Simulation summary

[vdW-DF2] CdI2-type titanium ditelluride: net magnetic moment μ = 0.00 μB per atom
[BLYP] trigonal barium nickel tantalate (Ba3NiTa2O9) (space group No. 164) (remark: in its own antiferromagnetic order): net magnetic moment μ = 0.00 μB per atom
[PBE+D3] orthoferrite SmFeO3 (space group Pnma) (remark: in its own antiferromagnetic order; 4f moments left out): net magnetic moment μ = 0.00 μB per atom [experimental value: saturation moment per atom 0.0082 μB (orthoferrite, in a saturating field, weak ferromagnetic moment of canted antiferromagnet)]
[B3LYP] rock-salt gadolinium arsenide (remark: in its own antiferromagnetic order): net magnetic moment μ = 0.00 μB per atom
[HSE06] WAl4 (space group Cm): net magnetic moment μ = 0.00 μB per atom
[PBE0] L12 TaRh3: net magnetic moment μ = 0.04 μB per atom
[optB88-vdW] C15 LuRh2 (space group No. 227): net magnetic moment μ = 0.00 μB per atom
[LDA] orthorhombic calcium iridate (CaIrO3) (space group No. 63): net magnetic moment μ = 0.00 μB per atom [experimental value: saturation moment per atom 0.008 μB (polycrystal, 5 K, SQUID magnetometry)]
[PBE] V2CAs MAX phase: net magnetic moment μ = 0.00 μB per atom
[revTPSS] tistarite (titanium(III) oxide): net magnetic moment μ = 0.00 μB per atom
[r²SCANh] C15 ZrV2: net magnetic moment μ = 0.05 μB per atom
[HSEsol] A15 V3Ga (space group Pm-3n) (remark: in its own antiferromagnetic order): net magnetic moment μ = 0.00 μB per atom
[rev-vdW-DF2] orthorhombic Ba3Gd2P4S16 (space group No. 60) (remark: in its own antiferromagnetic order): net magnetic moment μ = 0.00 μB per atom
[r²SCAN+D4] 2-manganese tetraphosphide: net magnetic moment μ = 0.00 μB per atom
[r²SCAN+rVV10] CoCO3 (space group R-3c) (remark: in its own antiferromagnetic order): net magnetic moment μ = 0.00 μB per atom
[BEEF-vdW] A15 triniobium aluminide: net magnetic moment μ = 0.00 μB per atom